Calculated properties

1. tetragonal Sc₅SiSe₄ (I4/m), pH: 7: a Pourbaix diagram (r2SCAN, with tabulated energies of ions and oxides) driving force to decompose in water at pH 7 and 1.23 V 5.31 eV per atom, share of its atoms other than O and H that dissolve or leave as gas at pH 7 and 1.23 V 40 %, volume of the solids with oxygen that it turns into at pH 7 and 1.23 V, over its own 0.9
2. Ca5Pd6Ge6 (Im-3m): r2SCAN density 6.27 g/cm³, energy above competing phases -23 meV/atom, cohesive energy 4.26 eV/atom, states at Fermi level 0.30 per eV per atom
3. monoclinic K₂TeO₄ (P2₁/c): G0W0@r2SCAN calculated excess of the least direct gap over the band gap by G0W0, before the exciton 0.01 eV
4. trigonal Sc₄In₂O₉ (P-3c1): HSE06 calculated band gap 5.5 eV
5. monoclinic Rb₂NdAs₅O₁₅ (Cc), (11-1) surface: r2SCAN surface energy 0.5 J/m2
6. tetragonal AgCu₂SbTe₄ (I-42m): HSE06 calculated band gap 0.3 eV
7. Cu2NiSiO5 (P1): r2SCAN+U calculated band gap 0.2 eV
8. karrooite (MgTi2O5) (Cmcm): HSE06 lattice thermal conductivity along a at 300 K by the Boltzmann equation in HSE06 10.81 W/(m K), lattice thermal conductivity along b at 300 K by the Boltzmann equation in HSE06 9.15 W/(m K), lattice thermal conductivity along c at 300 K by the Boltzmann equation in HSE06 9.76 W/(m K), free path beyond which half of the heat is carried at 300 K by the Boltzmann equation in HSE06 70.9 nm, mean lattice thermal conductivity with one isotope of each element at 300 K by the Boltzmann equation in HSE06 9.94 W/(m K), share of the heat-carrying phonons' scattering that is by four-phonon collisions at 300 K by the Boltzmann equation in HSE06 7.2 %